Calculated properties

HSE06 predicts that SrHgF4 (space group P4/mmm) has a calculated minimum direct energy gap of 4.319 eV and an optical transition energy (median) of 14.45 eV. MS-B86bl predicts that BaSc<sub>2</sub>Te<sub>4</sub> (space group Cccm, orthorhombic) (using the BaIn<sub>2</sub>Te<sub>4</sub> cell parameters) has a calculated minimum direct energy gap of 1.835 eV. HSE06 gives CdPb3Se2STe (space group Cm) (on the lattice of CdHg3Se2STe) a calculated minimum direct energy gap of 1.509 eV. HSE06 gives K2LiAlH6 (space group Fm-3m) (at 1.5 GPa) a calculated minimum direct energy gap of 4.218 eV. PBEsol gives ordered Ga<sub>0.5</sub>Al<sub>0.5</sub>N (space group R3m, rhombohedral) a calculated minimum direct energy gap of 2.645 eV. As measured, unstrained CaMoO4 (tetragonal scheelite, I41/a) has a band gap of 4.5 eV (single crystal, optical absorption). optB86b-vdW+U predicts that scheelite-type calcium molybdenum oxide (under biaxial strain of +2% in the (001) plane, other dimensions fixed) has a calculated minimum direct energy gap of 3.534 eV. DD-PBE0 gives BiBr<sub>6</sub>KNa<sub>2</sub> (space group R3, rhombohedral) a calculated minimum direct energy gap of 5.672 eV. ωB97X predicts that Mg2GeS4 (space group Fd-3m) has a calculated minimum direct energy gap of 5.945 eV.